Computed values

beta-Y₂Si₂O₇ [C2/m, #12], +0.5% uniaxial strain along [001]
functional: MACE-MPA-0 (machine-learned potential)
V/N: 13 Å^3/atom
experimental value: unstrained Y2Si2O7 (C2/m): volume 12.92 Å³/atom (280 K, diffraction)

Ag₆InSi [P4/mmm, #123]
functional: DFT (LDA)
E_form: 0.0 eV atom⁻¹